DFT results

formula & symmetry & system & theory & remark & result & expt. \\
\hline
SnS:Na (N_Na = 10^18.68 cm⁻³, T_growth = 340 °C, anion share = 1) & - & - & VASP (PBEsol with hybrid band edges) & - & log10 hole carrier concentration (cm-3) 18.78; dopant chemical potential relative to saturation -0.294 eV & - \\
Cu27I28Tl & P3, #143 & - & r2SCAN+rVV10 & - & V/N 27.4 Å^3/atom & - \\
CoLaSi & P4/nmm, #129 & - & DFT-PBE & - & magnetic moment per atom 0.11 μB per atom & - \\
CaAl4O7 & C2/c & gap: HSE06, wavelength: 589, thickness: 500 & r2SCAN+rVV10 with independent particles and HSE06's gap & - & ion-clamped dielectric constant within the independent-particle approximation (IPA) 2.58 & - \\
KZn3AlS5 & Pmn21 & no spin & r2SCAN+rVV10 & - & ΔEf -1.13 eV atom⁻¹ & - \\
CaB2O4 & Pbcn & - & DFT (r2SCAN) & - & ρ_calc 2.71 g/cc; energy above the convex hull of competing phases 22 meV/atom; atomisation energy per atom 6.60 eV atom⁻¹ & density = 2.7 g/cm³ (orthorhombic) \\
525 °C-grown GaSb + 10% AlSb alloy (anion share 0.2, Cd dopant at 10^18.5 atoms/cm³) & - & - & VASP (PBEsol) & - & log10 hole carrier concentration (cm-3) 19.13; decimal logarithm of the compensation charge density in cm⁻³ 13.64; dopant chemical potential relative to saturation -0.354 eV & - \\
AsTeY & Cmcm, #63 & (010) slab & DFT-PBE & - & surface energy 0.01 J/m2 & - \\
Li2N2Zr & P-3m1, #164 & - & r2SCAN+rVV10 & - & V/N 10.0 Å^3/atom & - \\
negatively charged NV center with a back tin atom in cubic SiC strained by (−0.7%, −0.7%, 0%) at ¹³C and ²⁹Si abundances of 2.3% and 2.1% & - & - & our DFT code (PBE, 216 sites) and PyCCE & - & isotropic hyperfine coupling of ¹³C at C1 81.7 MHz; number of nuclear memories per center 0.469; Ramsey coherence time T2* 0.895 µs; T2,echo 1.48 ms & - \\
BaAuSi & Immm & - & DFT (r2SCAN) & - & V/N 27.6 Å^3/atom & - \\
D03 LaMg3 & - & (100) slab & r2SCAN+rVV10 & - & surface energy 1.01 J/m2 & - \\
sylvanite (AgAuTe4) & - & - & r2SCAN+rVV10 & - & formation energy of the most stable exchange antisite pair 0.41 eV & - \\
WSe2:Ta (N_Ta = 10^20.7 cm⁻³, T_growth = 1100 °C, anion share = 0.55) & - & - & HSE06 defect energies with mass action & an upper limit & decimal logarithm of the compensation charge density in cm⁻³ 12 & - \\
ordered UFe2Ge0.5Si1.5 & Amm2, #38 & - & DFT (r2SCAN) & - & magnetic moment per atom 0.46 μB per atom & - \\
perovskite F3KMg & Pm-3m, #221 & - & DFT (LDA) & - & magnetic moment per atom 0.00 μB per atom & - \\
CuI3Pb & C2/m, #12 & - & hybrid DFT (HSE06) & - & calculated energy gap 2.50 eV & - \\
CuS2Sc & P3m1, #156 & (10-13) slab & r2SCAN+rVV10 & - & surface energy 0.77 J/m2 & - \\
KLi5O3 & P21/m, #11 & - & the learned potential PET-MAD, at its own relaxed structure and not DFT's & - & volume after relaxation with a machine learning potential 10.33 Å^3/atom; MLFF-predicted E_form after MLFF relaxation -1.818 eV atom⁻¹; MLIP energy above competing phases (MLIP-relaxed structures) 43 meV/atom & - \\
LaNi2Th & Pmmn, #59 & (001) slab, ISPIN = 1 & r2SCAN+rVV10 & - & surface energy 0.75 J/m2 & - \\
GaMgNi2 & Fm-3m, #225 & - & DFT (r2SCAN) & - & V/N 12.5 Å^3/atom & - \\
Ba2RhI2 & R-3m & - & vdW-DF3-opt2 & - & exfoliation energy per unit area 13.5 meV/Å² & - \\
F/NC/P-terminated 3C-SiC(111) (1:1:1, C face, ε = +3%) & - & - & DFT-PBEsol & - & surface grafting energy 0.607 eV per site & - \\
RbYO2 & R-3m & - & DFT (r2SCAN) & - & ΔEf -2.96 eV atom⁻¹ & - \\
Al knocked out of GaAs at +0.3% strain & - & - & PBEsol Born-Oppenheimer dynamics with relativistic knock-on kinematics & - & incident-electron energy threshold for knock-on damage 86.9 keV & - \\
TlTi6S8 & P-3 & - & DFT (r2SCAN) & - & calculated energy gap 0.00 eV & - \\
BiO2Tl & C2/c, #15 & - & DFT (r2SCAN) & - & ΔEf -1.05 eV atom⁻¹ & - \\
WAlB & Cmcm & (111) surface & DFT (r2SCAN) & - & work function 4.41 eV & - \\
NiScSn & F-43m, #216 & - & DFT (r2SCAN) & - & ΔEf -0.65 eV atom⁻¹ & - \\
alpha-O2Pb & Pbcn, #60 & (010) slab & r2SCAN+rVV10 & - & surface energy 1.25 J/m2 & - \\
cubic F6K2Si & - & - & DFT (r2SCAN) & - & V/N 14.4 Å^3/atom & volume = 14.99 Å³/atom (diffraction) \\
KO2Ti & R-3m, #166 & (0001) slab, terminated at a different atomic plane & DFT-PBE & - & surface energy 1.02 J/m2 & - \\